| Formula | Space group | Case | Functional | Remark | Result | lab value |
|---|---|---|---|---|---|---|
| orthorhombic CuFeNiPd | Pmm2 | - | MACE-MPA-0 (machine-learned potential) | - | K0 169 GPa | - |
| orthorhombic zinc silicon nitride | - | under biaxial strain of -0.5% in the (001) plane | DFT-PBEsol | - | E(ε) − E(0) 0.906 meV atom⁻¹; direction-averaged in-plane stress σip (positive for tension) -2.338 GPa | - |
| sylvanite (AgAuTe4) | - | - | PBE+rVV10L | doubtful: it includes the strain energy of another functional's geometry | enthalpy of formation -0.05 eV per atom | - |
| α-germanium monosulfide | - | at 2 GPa | DFT-PBE | doubtful: it includes the strain energy of another functional's geometry | H − HB1 -30.51 meV atom⁻¹ | - |
| Mo2PtSe2Te4 | P3m1 | - | HSEsol | - | calculated band gap 0.00 eV | - |
| orthorhombic ordered Hg0.25Mg0.75S0.5Se0.5 | Pmm2 | - | PET-MAD-S 1.6+D3(BJ) (machine-learned potential) | - | K0 53 GPa | - |
| rock-salt AgCl | Fm-3m | +0.8% biaxial strain in the (111) plane | DFT-PBE | - | mean atomic volume 22.2 Å3/atom | unstrained AgCl (Fm-3m): volume = 21.33 Å³/atom (diffraction) |
| orthorhombic Ge2Si | Imma | under +1.5% shear between [001] and [100] | mBJ | - | calculated band gap 0.98 eV | - |
| LuSH | P4/nmm | - | DFT-PBE | - | elastic stiffness coefficient c13 55.38 GPa; elastic stiffness coefficient c33 123.8 GPa; elastic stiffness coefficient c44 56.40 GPa; Poisson's ratio (Voigt–Reuss–Hill average) 0.230; longitudinal sound velocity vl (polycrystalline) 4.639 km/s; shear sound speed (polycrystalline) 2.748 km/s | - |
| tetragonal CMoNTi | P4/mmm | - | DFT-PBEsol | - | calculated band gap 0.00 eV | - |
| In2GaPAs2 | Cm | +2% biaxial strain in the (001) plane | r2SCAN+D4 | - | mean atomic volume 25.9 Å3/atom | - |
| trigonal ordered In0.75Ga0.25Se0.75S0.25 | P3m1 | ε_biax = +2.25% in the (0001) plane, all other strains zero | PBE+D3(BJ) | - | ⟨dNN⟩ 2.610 Å; shortest Ga nearest-neighbour distance 2.557 Å; longest Ga–X distance (X = first-shell neighbor) 2.643 Å | - |
| tetragonal ordered W0.75Mo0.25O3 | I4mm | - | DFT (LDA) | - | enthalpy of formation -2.43 eV per atom | - |
| α-quartz silica | P3221 | [0001] axis strained by +2.25%, remaining dimensions unchanged | DFT-PBE | - | calculated band gap 5.73 eV | unstrained SiO2 (α-quartz, P3121): band gap = 8.9 eV |
| InGaAl2O6 | P-3m1 | - | MACE-MPA-0 (machine-learned potential) | - | elastic stiffness coefficient c44 118.6 GPa; Poisson's ratio (Voigt–Reuss–Hill average) 0.295; longitudinal sound velocity vl (polycrystalline) 7.625 km/s; shear sound speed (polycrystalline) 4.114 km/s; Debye temperature from elastic wave velocities 623.7 K | - |
| cubic gallium nitride | - | under biaxial strain of +2% in the (110) plane | PET-OMAD-S (machine-learned potential) | - | E(ε) − E(0) 10.51 meV atom⁻¹; direction-averaged in-plane stress σip (positive for tension) 7.250 GPa | - |
| tetragonal CdPbTe2 | I4/mcm | - | DFT-r2SCAN | - | calculated band gap 0.47 eV | - |
| rhombohedral ordered CdI1.5Cl0.5 | R-3m | - | DFT (LDA) | doubtful | directional harmonic mean hole mass ⟨1/mh*⟩⁻¹ 0.708 m0 | - |
| tetragonal PbS3Zr | P4mm | - | HSE06@PBE | - | calculated band gap 2.37 eV | - |
| rhombohedral C2MoSi | R3m | - | DFT-PBE | - | average DOS within approximately ±0.2 eV of the Fermi level 0.402 states/eV per atom; average vF 3.040 10⁵ m/s | - |
| rhombohedral ordered Mg0.5Zn0.5TiO3 | R3 | under biaxial strain of +0.5% in the (0001) plane | PET-MAD-S 1.6 (machine-learned potential) | - | mean atomic volume 10.3 Å3/atom | - |
| body-centered cubic niobium | - | - | LAK | - | average DOS within approximately ±0.2 eV of the Fermi level 1.521 states/eV per atom; average vF 5.465 10⁵ m/s | - |
| orthorhombic Ga2LaNi | Cmmm | at 3 GPa | DFT-PBEsol | - | average DOS within approximately ±0.2 eV of the Fermi level 0.708 states/eV per atom | - |
| trigonal Al2BInSb4 | P3m1 | - | PET-MAD-S 1.6 (machine-learned potential) | - | GH 28.75 GPa; VRH Young's modulus 73.23 GPa; elastic stiffness coefficient c11 88.04 GPa; elastic stiffness coefficient c12 33.63 GPa; elastic stiffness coefficient c13 29.58 GPa; elastic stiffness coefficient c33 128.9 GPa | - |
| monoclinic ordered Sn0.25Ge0.75S | Pm | uniaxial strain ε = +0.5% along [100] | DFT-PBEsol | - | E(ε) − E(0) 0.062 meV atom⁻¹; applied uniaxial stress (σ > 0 for tension) 0.218 GPa | - |
| trigonal Fe2Mn | P-3m1 | - | DFT-PBEsol | not the ground state | mean atomic volume 10.1 Å3/atom | - |
| 2H-CuAlO2 | P63/mmc | -4.5% uniaxial strain along [0001] | rigid-ion Morse (force field) | - | min. optical phonon freq. at Γ (imag. as negative) -160.9 cm⁻¹ | - |
| β-tin nitride | - | under biaxial strain of -1% in the (0001) plane | DFT-PBE | - | E(ε) − E(0) 2.251 meV atom⁻¹; direction-averaged in-plane stress σip (positive for tension) -1.982 GPa | - |
| CdSbS2Br | C2/m | +3% uniaxial strain along [100], other dimensions held | DFT-PBEsol | - | calculated band gap 1.54 eV | - |
| orthorhombic F4SrZn | Cmc21 | - | DFT-r2SCAN | doubtful | directional harmonic mean hole mass ⟨1/mh*⟩⁻¹ 2.292 m0 | - |
| trigonal Co2NiSi6 | P-3m1 | at 4 GPa | DFT-PBEsol | - | mean atomic volume 12.3 Å3/atom | - |
| 2H-silicon carbide | P63mc | uniaxial strain ε = -1% along [11-20] | DFT-PBEsol | without LO-TO splitting | top zone-centre optical mode 829 cm⁻¹ | unstrained SiC (3C (zinc blende), F-43m): highest zone-centre phonon = 797.5 cm⁻¹ (292 K, FTIR reflectance) |